At the PBE+D3(BJ) level, WMoSSe3 (Pmn21) (-1% biaxial strain in the (010) plane) shows a mean atomic volume of 18.9 A^3/atom. According to r²SCAN+D4, Au1 Th1 (Cmcm, No. 63) (+3% (001) biaxial strain) has a density of states within about 0.2 eV of the Fermi energy of 1.045 states/eV per atom. According to PET-OMat-S (machine-learned potential), Li1 Mg1 P1 (P4/nmm, No. 129) has a mean atomic volume of 18.9 A^3/atom. According to PBE0, Ga1 O3 Sc1 (R3c, No. 161) has a calculated direct band gap of 6.034 eV. At the rev-vdW-DF2 level, Cl4 Mo1 Sn1 (P2/m, No. 10) shows a ⟨d_NN⟩ (Sn site, 6-fold coordination) of 3.086 Å. At the PW91 level, delta-HfN shows a density of states within about 0.2 eV of the Fermi energy of 0.309 states/eV per atom, a mean carrier speed at the Fermi energy of 10.82 10⁵ m/s, a polycrystalline shear modulus in the Voigt-Reuss-Hill approximation of 157.4 GPa, a VRH-averaged elastic modulus E of 396.2 GPa, an elastic stiffness c11 of 582.9 GPa and an elastic stiffness c12 of 119.3 GPa. Experiment gives HfN (Fm-3m) a shear modulus of 202 GPa (cubic), a Young's modulus of 498 GPa (rock salt, orientation average from single-crystal elastic constants), a C11 of 679 GPa (rock salt) and a C12 of 119 GPa (rock salt). According to PBE+D3(BJ), Pt1 S4 Sn1 (P3m1, No. 156) (remark: doubtful) has a directionally averaged hole effective mass (harmonic mean) of 1.325 m_0. According to EAM (force field), Co2PtNi2 (R-3m) has an elastic stiffness c44 of 57.83 GPa. According to PBEsol, zinc-blende Si0.5Ge0.5 (F-43m, No. 216) has a polycrystalline shear modulus in the Voigt-Reuss-Hill approximation of 56.28 GPa, a VRH-averaged elastic modulus E of 137.3 GPa, an elastic stiffness c11 of 137.7 GPa, an elastic stiffness c12 of 53.59 GPa and an elastic stiffness c44 of 68.40 GPa. At the r²SCAN level, O8 Si3 Zr1 (P3, No. 143) (at p = 1.5 GPa) shows a mean atomic volume of 17.4 A^3/atom. At the PBE+U level, Co1 K1 O4 Si1 (Cc, No. 9) shows a magnetic moment per atom of 0.00 μB per atom. At the PBE level, SbAgSn2Al2 (P-6m2) (on the lattice of SbAgSn2In2) (remark: doubtful: the k-mesh, or the interpolation on it, may be too coarse) shows a density of states within about 0.2 eV of the Fermi energy of 0.401 states/eV per atom. According to PBEsol, Co1 La2 O6 Si1 (P4/mmm, No. 123) has a crystal density of 7.134 g cm⁻³, an average distance from each atom to its closest neighbor of 1.968 Å, a lattice parameter along the a axis of 3.741 Å, a c of 7.664 Å and a ⟨d_NN⟩ (Si site, 6-fold coordination) of 1.818 Å. According to PBE0, C3 Ge2 Sn1 (Imm2, No. 44) has a calculated direct band gap of 3.133 eV. According to SevenNet-0 (machine-learned potential), Al1 Sb1 (Pmmn, No. 59) (-1.6% (100) biaxial strain) (remark: doubtful) has a mean atomic volume of 23.4 A^3/atom. Experimentally, unstrained Al1 Sb1 (F-43m) has a volume of 28.86 Å³/atom (diffraction). At the PBE level, Si2 Ta1 Ti1 (Pmmm, No. 47) (remark: without LO-TO splitting) shows a highest Γ-point phonon frequency of 388 cm-1.